DFT results

Q: What does DFT (PBE) give for gamma-silver sulfide iodide?
A: The ΘD (elastic) is 141.9 K.

Task: estimate the GFN1-xTB (tight binding) result for ordered Sn0.1Si0.4Ge0.5 (I-4m2, #119).
Answer: ΘD (elastic) 331.0 K

Experimentally, WP (Pnma) has a Debye temperature of 472 K (single crystal, calorimetric, low-temperature specific heat).
Q: What does DFT (PBEsol) give for tungsten phosphide (WP) (I4_1md, #109)?
A: The ΘD (elastic) is 430.8 K.

Q: What does DFT (PBE) give for HfNbC2 (P4/mmm)?
A: The ΘD (elastic) is 635.0 K.

Q: What does PET-OMAD-S (machine-learned potential) give for In3PAs2 (Imm2, #44)?
A: The ΘD (elastic) is 249.4 K.

Q: What does DFT (r2SCAN) give for ordered Nb0.5Ta0.5Si (P4/mmm, #123)?
A: The ΘD (elastic) is 390.3 K.

Task: estimate the DFT (PBEsol) result for Li2TaAsO6 (R-3, #148).
Answer: ΘD (elastic) 663.4 K

Q: What does DFT (PBEsol) give for ordered CdTe0.5S0.5 (P4/mmm, #123)?
A: The ΘD (elastic) is 252.2 K.